First-principles data

Formula & Space group & System & measured & Functional & Atomic volume [Å^3/atom] \\
\hline
BaO6SrTi2 & Fm-3m & -1% biaxial strain parallel to (111) & - & CHGNet 0.3.0 (machine-learned potential) & 12.5 \\
AsCdClZn & P3m1 & - & - & PBE+D3(BJ) & 27.1 \\
wurtzite CdSe & P63mc & - & volume 28.05 Å³/atom (diffraction) & r²SCAN+rVV10 & 28.5 \\
LiBiTiSnO6 & R3 & +1.5% uniaxial strain along [11-20] & - & DFT (r2SCAN) & 12.1 \\
PbGe7 & P3m1 & - & - & DFT (PBEsol) & 24.8 \\
AuInS3 & C2/c & +1.2% biaxial strain parallel to (100) & - & DFT (PBE) & 23.4 \\
Co2Ni5 & Immm & uniaxial strain ∥ [100]: +1% & - & PET-OMat-S (machine-learned potential) & 10.8 \\
GeSiTaTi & Pmm2 & +0.8% biaxial strain parallel to (010) & - & PET-OMAD-S (machine-learned potential) & 15.7 \\
Ag3Li4NaS4 & P-43m & -1% biaxial strain parallel to (001) & - & DFT (PBE) & 18.3 \\
PbSi6Sn & P-42m & - & - & GFN1-xTB (tight binding) & 25.2 \\
rutile SnO2 & P42/mnm & +2% uniaxial strain along [001] & unstrained SnO2 (P42/mnm): volume 11.97 Å³/atom (diffraction) & DFT (PBEsol) & 12.3 \\
Lu2CoRu5B4 & Cmmm & +1% biaxial strain in the (010) plane & - & PET-OMAD-S (machine-learned potential) & 12.4 \\
Cd5S2Se2Te & I-4m2 & +1.5% biaxial strain parallel to (100) & - & PET-MAD-S 1.6 (machine-learned potential) & 29.0 \\
rock-salt LaP & Fm-3m & - & volume 27.18 Å³/atom (diffraction) & r²SCAN+rVV10 & 27.7 \\
Ge3MoSi3W2 & I4mm & -2% biaxial strain parallel to (001) & - & DFT (r2SCAN) & 13.8 \\
PtRuS4 & Cmmm & - & - & PET-OMat-S (machine-learned potential) & 18.2 \\
AlBGa2P4 & Pm & -4.5% biaxial strain parallel to (001) & - & RPBE+D3 & 17.2 \\
C15 Ir2Sr & - & +2% biaxial strain parallel to (001) & - & DFT (PBEsol) & 19.0 \\
NiSi & Pmmn & +1.2% uniaxial strain along [010] & unstrained NiSi (Pnma): volume 12.10 Å³/atom (diffraction) & DFT (PBE) & 11.7 \\
Ti & R-3m & - & Ti (P63/mmc): volume 17.66 Å³/atom (diffraction) & PW91 & 17.4 \\
AlGaO3 & R-3c & - & - & RPBE & 9.7 \\
Al5CoMoTi & P4/mmm & uniaxial strain ∥ [100]: +1% & - & DFT (LDA) & 14.0 \\
AlCdGa3MgO8 & R3m & - & - & DFT (PBEsol) & 10.8 \\
CNi6Sn4 & P63/mmc & - & - & DFT (PBE) & 14.9 \\
Ge7Mn16Nb6 & Fm-3m & - & - & DFT (PBE) & 13.4 \\
AlGa2N3 & Cc & - & - & PET-OMat-S (machine-learned potential) & 11.4 \\
SrNi2As2 & I4/mmm & - & - & DFT (PBE) & 18.4 \\
H2Mg & Pnma & - & H2Mg (P42/mnm): volume 10.27 Å³/atom (diffraction) & PET-OMat-S (machine-learned potential) & 8.3 \\
PtNi4CuAl6 & Pm & +0.5% uniaxial strain along [010] & - & DFT (PBE) & 12.8 \\
Cd3S2Se & P3m1 & - & - & DFT (PBEsol) & 25.7 \\
MgO2Sn & Imma & +2% biaxial strain parallel to (001) & - & vdW-DF-C09 & 16.7 \\
CdIn2Sb4Sn & Cm & - & - & PET-OMAD-S (machine-learned potential) & 34.4 \\